Simulation summary

Task: estimate the r²SCAN result for W3In (P2_1/m, #11).
Answer: volume per atom 19 Å³/atom

Task: estimate the r2SCAN+U result for La2TbTiO6 (Pmmm, #47).
Answer: volume per atom 15 Å³/atom

Task: estimate the HSEsol result for Cs4Sb2I3Cl9 (P4mm).
Answer: volume per atom 35 Å³/atom

Task: estimate the r²SCAN result for AlN (R-3m).
Answer: volume per atom 12 Å³/atom
Experiment gives AlN (P63mc) a volume of 10.43 Å³/atom (diffraction).

Q: What does r²SCAN give for CaSc2O4 (Pmmn, #59)?
A: The volume per atom is 13 Å³/atom.
When CaSc2O4 (Pnma) is measured, the volume is 12.20 Å³/atom (diffraction).

Task: estimate the r²SCAN result for WCo2Pt (Fm-3m, #225).
Answer: volume per atom 13 Å³/atom

Q: What does r2SCAN+rVV10 give for Ni3P2 (Cmcm, #63) (non-spin-polarized)?
A: The volume per atom is 12 Å³/atom.

Task: estimate the r2SCAN+U result for InTi2RuO5 (Pmma, #51).
Answer: volume per atom 13 Å³/atom

Q: What does HSE give for Ba2SrWO6 (R-3, #148)?
A: The volume per atom is 16 Å³/atom.

Task: estimate the r2SCAN+U result for Mg3RuO5 (Cmme, #67).
Answer: volume per atom 11 Å³/atom

Task: estimate the r²SCAN result for K2O (I4_1/amd, #141).
Answer: volume per atom 29 Å³/atom
Experimentally, K2O (Fm-3m) has a volume of 22.22 Å³/atom (diffraction).

Task: estimate the r2SCAN+rVV10 result for Mg3P2 (P4_2/nmc, #137).
Answer: volume per atom 22 Å³/atom
When Mg3P2 (Pn-3m) is measured, the volume is 20.75 Å³/atom (diffraction).

Task: estimate the GGA-PBEsol result for MnCo3 (Pm-3m, #221).
Answer: volume per atom 10 Å³/atom

Q: What does r2SCAN+rVV10 give for TiGeO3 (R-3, #148)?
A: The volume per atom is 14 Å³/atom.

Q: What does r2SCAN+rVV10 give for PdScTe3 (P4mm, #99)?
A: The volume per atom is 25 Å³/atom.

Q: What does r²SCAN give for MnSe (P4/nmm, #129)?
A: The volume per atom is 25 Å³/atom.
When MnSe (P63mc) is measured, the volume is 24.70 Å³/atom (diffraction).

Q: What does r2SCAN+rVV10 give for Co3MnSe4 (I-42m, #121)?
A: The volume per atom is 22 Å³/atom.

Task: estimate the r2SCAN+U result for CsCeCl3 (Pnma, #62).
Answer: volume per atom 36 Å³/atom

Task: estimate the r²SCAN result for Mg2VO4 (P2_1/m, #11).
Answer: volume per atom 10 Å³/atom

Task: estimate the r2SCAN+U result for MnFeVO5 (Cmc2_1, #36).
Answer: volume per atom 13 Å³/atom

Q: What does r2SCAN+rVV10 give for Ti2SiN4 (Pmma, #51)?
A: The volume per atom is 10 Å³/atom.

Task: estimate the r2SCAN+rVV10 result for ZnAl2TiS6 (Imma, #74) (non-spin-polarized).
Answer: volume per atom 19 Å³/atom

Q: What does r²SCAN give for InMoN2 (C2/m, #12) (non-spin-polarized)?
A: The volume per atom is 13 Å³/atom.

Task: estimate the r2SCAN+rVV10 result for CsSrSb (P4/nmm, #129).
Answer: volume per atom 47 Å³/atom

Q: What does r2SCAN+rVV10 give for MgRu3Sb3 (P6_1, #169)?
A: The volume per atom is 18 Å³/atom.

Task: estimate the r²SCAN result for GaAlGeO5 (Pnnm, #58).
Answer: volume per atom 12 Å³/atom

Task: estimate the GGA-PBEsol result for ordered LiGa0.75Al0.25Ge (P-4m2, #115).
Answer: volume per atom 18 Å³/atom

Task: estimate the r²SCAN result for GaTi2SiN5 (P21/c).
Answer: volume per atom 11 Å³/atom

Q: What does r2SCAN+rVV10 give for AlSn2Se5F (P21/c)?
A: The volume per atom is 23 Å³/atom.

Q: What does r²SCAN give for LiCa6Ni5N6 (Pmmm, #47)?
A: The volume per atom is 15 Å³/atom.

Task: estimate the HSE result for Fe6Ta4O19 (P-31m, #162).
Answer: volume per atom 15 Å³/atom

Task: estimate the r²SCAN result for GdZn3O4 (P3, #143).
Answer: volume per atom 13 Å³/atom